## rock-salt SrO (Fm-3m), at 6 GPa
LDA results
calculated band gap: 3.07 eV
lab value: SrO (Fm-3m) at ambient pressure: band gap = 5.7 eV

## LiBSiO4 (I-4), 5 GPa
HSEsol results
calculated band gap: 8.69 eV

## rock-salt calcium selenide
GW (G₀W₀@PBE) results
calculated band gap: 3.49 eV
lab value: band gap = 3.85 eV

## YAl2N3 (P-3m1)
GGA-PBEsol results
calculated band gap: 0.52 eV